First-principles data

According to r2SCAN, N2 Sc4 Zr1 (space group P2_1/m) has a volume per atom of 16.9 Å³/atom.
At the r2SCAN level, Ru6Si (space group P21/m) shows a volume per atom of 13.3 Å³/atom.
At the r2SCAN level, Mo1 O5 Zn2 (space group Immm) shows a volume per atom of 12.6 Å³/atom.
According to r2SCAN+rVV10, CuMgCdInSe4 (space group I-4) has a volume per atom of 25.7 Å³/atom.
At the r2SCAN+U level, Fe2 Ni1 O6 Si1 (space group C2/m) shows a volume per atom of 10.1 Å³/atom.
According to r2SCAN+U, cesium hexafluoronickelate(IV) (space group Fm-3m) has a volume per atom of 19.5 Å³/atom.
At the r2SCAN+rVV10 level, As2 Se5 Zr1 (space group C2/m) shows a volume per atom of 24.6 Å³/atom.
According to r2SCAN, Nb1 Sn2 (space group Fddd) (non-spin-polarized) has a volume per atom of 22.5 Å³/atom. In experiments on Nb1 Sn2 (Fddd), the volume is 22.12 Å³/atom (diffraction).
According to r2SCAN, ZrGe2N4 (space group Pnma) has a volume per atom of 13.3 Å³/atom.
At the r2SCAN level, Fe2 Ge1 S8 Zn3 (space group Aem2) shows a volume per atom of 21.0 Å³/atom.
At the r2SCAN+D4 level, Ge1 Rh1 Ta1 (space group Pnma) shows a volume per atom of 15.1 Å³/atom.
At the r2SCAN+rVV10 level, Bi3 In4 Sb1 (space group P4mm) shows a volume per atom of 30.1 Å³/atom.
According to r2SCAN, Ag2Cu2FeGa3Se8 (space group P-4m2) has a volume per atom of 23.1 Å³/atom.
According to r2SCAN, Cd1 Fe3 Ir1 (space group P4/mmm) has a volume per atom of 14.0 Å³/atom.
At the r2SCAN level, Si1 Ti2 Zn3 (space group Pbam) shows a volume per atom of 14.5 Å³/atom.
At the PBEsol level, ZrW2B6 (space group R-3m) shows a volume per atom of 9.4 Å³/atom.